Computed values

Compound	Symmetry	Case	Functional	Result	experimental value
RbAgNb2O6	R3m	-	r2SCAN	volume 13.1 Å³ per atom	-
CaBr2 (calcium bromide)	Pbcn	temperature: 300	Boltzmann equation in PET-MAD, on a structure that the potential relaxed and DFT didn't	share of the lattice thermal conductivity that is tunnelling between modes at 300 K by the Boltzmann equation in a learned potential 15 %; share of the heat-carrying phonons' scattering that is by four-phonon collisions at 300 K by the Boltzmann equation in a learned potential 19 %; free path beyond which half of the heat is carried at 300 K by the Boltzmann equation in a learned potential 5.5 nm	-
Li-Cd compound LiCd	Pm-3m	-	r2SCAN	volume 17.8 Å³ per atom	-
SeO2	Pbcm	-	r2SCAN+rVV10	volume 13.9 Å³ per atom	SeO2 (P42/mbc): volume 14.65 Å³/atom (173 K, diffraction)
Li2AuAlAs2 (lithium gold aluminum arsenide)	Ibam	gap: HSE06, wavelength: 589, thickness: 500	an independent-particle absorption spectrum (r2SCAN+rVV10, shifted to HSE06's gap)	calculated height of the onset of absorption above the band gap 0.07 eV; refractive index at 589 nm 3.96; birefringence at 589 nm 0.504	-
Rb3PdH5	P4/mbm	-	r2SCAN	highest vibration at Γ, without the longitudinal shift 1893 cm⁻¹; frequency of the strongest infrared line 1520 cm⁻¹; share of the strongest infrared line in the strength of all 28 %; strength of the strongest infrared line 2362 km/mol per formula unit; strength per volume of all the infrared lines 46.31 km/mol per Å³	-
Ca3Zn2As2H4	I4/mmm	-	r2SCAN	calculated Kane energy of the transition across the least direct gap 0.00 eV; calculated height of the onset of absorption above the band gap 1.04 eV	-
Cu2C6N5H4Br	Cc	-	r2SCAN+rVV10	density 2.91 g/cm³; energy above competing phases 268 meV/atom; cohesive energy 4.90 eV/atom	-
TiNb2O7 (titanium niobium oxide)	Cm	-	HSE06	calculated band gap 3.72 eV	-
HgTaS2 (mercury tantalum sulfide)	P-6m2	-	vdW-DF-cx	magnetic moment 0.00 μB per atom	-
Ca2ZnH6 (calcium zinc hydride)	Fm-3m	-	r2SCAN	formation energy -0.38 eV per atom	-
In3SeBr3	P21	-	HSE06	calculated band gap 1.92 eV	-
BeCN2	I-4m2	gap: HSE06, wavelength: 589, thickness: 500	r2SCAN	calculated Kane energy of the transition across the least direct gap 0.03 eV	-
In4GeO4	I-4	-	r2SCAN	magnetic moment 0.00 μB per atom	-
AuSH	Aem2	-	HSE06	calculated band gap 2.56 eV	-
BeThN2	Cmc21	-	the learned potential PET-MAD, at its own relaxed structure and not DFT's	volume, as a learned potential alone relaxes it 13.97 Å³ per atom; formation energy, as a learned potential alone relaxes it -1.596 eV per atom; energy above rivals, as a learned potential alone relaxes it -3 meV per atom	-